We ran r²SCAN on Hf2V3Pt in R-3m (+1.5% uniaxial strain along [0001], other dimensions held) (remark: without LO-TO splitting) and found that its maximum zone-center phonon frequency (no LO-TO splitting) is 315 cm-1. We ran PET-MAD-S 1.6 (machine-learned potential) on PdAl<sub>5</sub> in I4/mcm and found that its G<sub>H</sub> is 49.39 GPa, its Hill-averaged Young's modulus is 126.9 GPa, its single-crystal elastic constant C11 is 158.5 GPa, its single-crystal elastic constant C12 is 55.31 GPa, its single-crystal elastic constant C13 is 62.80 GPa and its single-crystal elastic constant C33 is 214.6 GPa. When GaCuO<sub>2</sub> in C2/m is calculated with HSE, the average volume per atom is 11.0 Å³/atom. When GaCuO2 (R-3m) is measured, the volume is 11.32 Å³/atom (diffraction). When wurtzite ZnSe in P6<sub>3</sub>mc (-0.5% strain applied along the [11-20] axis) is calculated with GGA-PBEsol, the strain-induced change in total energy is 0.160 meV/atom and the applied uniaxial stress (σ > 0 for tension) is -0.396 GPa. We ran GGA-PBEsol on hcp Al and found that its average volume per atom is 16.3 Å³/atom. In the lab, Al (Fm-3m) shows a volume of 16.60 Å³/atom (diffraction). When Ta<sub>2</sub>Ni<sub>3</sub>Rh in R-3m is calculated with r²SCAN, the density is 13.32 g/cm^3, the ⟨d<sub>NN</sub>⟩ is 2.526 Å, the a is 4.746 Å, the c is 12.28 Å and the average nearest-neighbor distance at the 6-coordinate Rh site is 2.463 Å. When C<sub>2</sub>F<sub>6</sub>O<sub>3</sub> in P-1 is calculated with rVV10, the lowest q = 0 optical phonon frequency ν<sub>opt</sub> (minus sign if imaginary) is 35.67 cm-1. We ran GGA-PBEsol on FePtCu<sub>2</sub> in P4mm (in the FeNiCu<sub>2</sub> lattice) (remark: without LO-TO splitting) and found that its maximum zone-center phonon frequency (no LO-TO splitting) is 329 cm-1. We ran GGA-PBEsol on Zn<sub>3</sub>Cd<sub>2</sub>In<sub>2</sub>S<sub>8</sub> in F222 and found that its speed of sound (longitudinal, polycrystalline) is 4.296 km s⁻¹, its S-wave velocity of the polycrystalline material is 2.234 km s⁻¹ and its Debye temperature from elastic constants is 263.4 K. We ran GGA-PBEsol on tetragonal BeAg2PbSe4 in I-4, #82 and found that its lowest q = 0 optical phonon frequency ν<sub>opt</sub> (minus sign if imaginary) is 29.30 cm-1. We ran PET-OMat-S (machine-learned potential) on Pt<sub>2</sub>Au in Fd-3m and found that its average volume per atom is 17.4 Å³/atom. We ran SevenNet-0 (machine-learned potential) on KNaTiF<sub>6</sub> in P312 and found that its average volume per atom is 17.4 Å³/atom. When LiGeAs in R-3m is calculated with r²SCAN+rVV10, the density is 4.580 g/cm^3, the ⟨d<sub>NN</sub>⟩ is 2.566 Å, the a is 3.973 Å, the c is 24.58 Å and the average nearest-neighbor distance at the 3-coordinate Ge site is 2.614 Å. When antiperovskite Mn<sub>3</sub>InN is calculated with HSE, the average volume per atom is 15.8 Å³/atom. We ran PET-OMAD-S (machine-learned potential) on CuAlTe<sub>2</sub> in P-4m2 and found that its formation enthalpy is -0.27 eV per atom. We ran revTPSS on TiVS<sub>2</sub>Se<sub>2</sub> in P-3m1 and found that its magnetic moment per atom is 0.14 μ_B/atom.